First-principles data

MoBr2Cl in Cmc21; r²SCAN+rVV10; cell volume per atom 25.4 A^3/atom
rock-salt LaSb in Fm-3m, no spin; r2SCAN meta-GGA; mass density 6.12 g cm⁻³; cohesion energy 4.77 eV atom⁻¹; DOS at E_F 0.06 per eV per atom; vs measured: LaSb (Fm-3m): cohesive energy 913 kJ/mol (heats of formation)
tetragonal Co1 F4 in I41md, element: Li; r²SCAN+U; average binding energy of interstitial Li 6.81 eV atom⁻¹; average lithium insertion voltage 6.81 V; ΔV/V_0 on Li insertion 11.2 %; energy of the Li-filled structure relative to competing phases 57 meV/atom; V_avg for Li intercalation 6.81 V
rhombohedral Au1 Pt1 in R3m; r2SCAN meta-GGA; total magnetic moment per atom 0.00 μ_B/atom
monoclinic As1 Au2 Li1 in C2; DFT (PBE); mass density 9.83 g cm⁻³; formation energy with respect to competing phases 12 meV/atom; cohesion energy 2.99 eV atom⁻¹
orthorhombic Be2 O4 Si1 in Pmn21; HSE06 hybrid DFT; computed E_g (direct) 8.13 eV; mass density 2.99 g cm⁻³; formation energy with respect to competing phases 76 meV/atom; vs measured: Be2 O4 Si1 (R-3): band gap 8.5 eV (single crystal, 300 K, estimate from VUV reflection and luminescence excitation spectra); Be2 O4 Si1 (phenazite, R-3): density 3 g/cm³ (298 K)
NaMoSi2O6 in C2/c; r2SCAN meta-GGA; formation energy from the elements -2.57 eV atom⁻¹
hexagonal Bi5 Pr3 Ti1 in P63/mcm; r²SCAN+rVV10; mass density 9.68 g cm⁻³; formation energy with respect to competing phases 9 meV/atom; DOS at E_F 0.34 per eV per atom